{"compound": "Cd4ZnS3Se2", "space_group": "Imm2, no. 44", "method": "PBEsol", "unit-cell edge length a [Å]": 4.105, "lattice parameter b [Å]": 20.78, "c [Å]": 5.815, "volumetric mass density [g/cm^3]": 5.151, "mean nearest-neighbor separation [Å]": 2.471, "shortest interatomic distance [Å]": 2.334}
{"compound": "TiGeSb", "space_group": "P4/nmm", "experimental value": "a = 3.702, c = 8.214 Å (295 K, diffraction)", "method": "PBEsol", "unit-cell edge length a [Å]": 3.674, "c [Å]": 8.138, "volumetric mass density [g/cm^3]": 7.326, "mean nearest-neighbor separation [Å]": 2.717, "shortest interatomic distance [Å]": 2.598}
{"compound": "TiNb2Mo2N5", "space_group": "P3m1", "method": "PBE", "unit-cell edge length a [Å]": 2.916, "c [Å]": 14.14}
{"compound": "MoSi3C4", "space_group": "Cm", "method": "PBE", "unit-cell edge length a [Å]": 20.83, "lattice parameter b [Å]": 3.149, "c [Å]": 5.526}
{"compound": "Ga5Al3N8", "space_group": "Cm, no. 8", "system": "point defect In_{Ga} (site 3 of 4), 1 in 10", "method": "PBEsol", "unit-cell edge length a [Å]": 10.30, "lattice parameter b [Å]": 6.353, "c [Å]": 7.536, "average distance from the dopant site to its 4 nearest neighbors [Å]": 2.095, "ΔV/V (per-atom volumes) [%]": 2.066}
{"compound": "FeI2", "space_group": "P-3m1", "system": "Al substituting for Fe, 1 in 8", "method": "rev-vdW-DF2", "unit-cell edge length a [Å]": 3.981, "c [Å]": 6.618, "average distance from the dopant site to its 6 nearest neighbors [Å]": 2.783, "ΔV/V (per-atom volumes) [%]": 1.002}
{"compound": "Pt2Si", "space_group": "P-62m, no. 189", "experimental value": "a = 6.44, c = 3.573 Å (Fe2P type), density 16.271 g/cm³ (β, Fe2P type, X-ray density)", "method": "r²SCAN", "unit-cell edge length a [Å]": 6.479, "c [Å]": 3.615, "volumetric mass density [g/cm^3]": 15.86, "mean nearest-neighbor separation [Å]": 2.412, "shortest interatomic distance [Å]": 2.366}
{"compound": "VGe3", "space_group": "Pm-3n", "method": "PBEsol", "unit-cell edge length a [Å]": 5.012}
{"compound": "TlIn", "space_group": "Imma, no. 74", "method": "PBE", "unit-cell edge length a [Å]": 6.906, "lattice parameter b [Å]": 9.718, "c [Å]": 6.893, "volumetric mass density [g/cm^3]": 9.167, "mean nearest-neighbor separation [Å]": 3.443, "shortest interatomic distance [Å]": 3.443}
{"compound": "Ni2GeSi", "space_group": "P2_1, no. 4", "method": "PBEsol", "unit-cell edge length a [Å]": 4.581, "lattice parameter b [Å]": 4.519, "c [Å]": 4.604, "volumetric mass density [g/cm^3]": 7.601, "mean nearest-neighbor separation [Å]": 2.359, "conventional-cell β [°]": 91.42}
{"compound": "Y", "system": "(0001) film, about 11 Å thick", "method": "PBEsol", "unit-cell edge length a [Å]": 3.593, "mean nearest-neighbor separation [Å]": 3.432, "thickness excluding van der Waals radii [Å]": 8.306}
{"compound": "CuAu-ordered Ga2SbAs", "space_group": "P-4m2", "method": "PBEsol", "unit-cell edge length a [Å]": 4.178, "c [Å]": 5.901}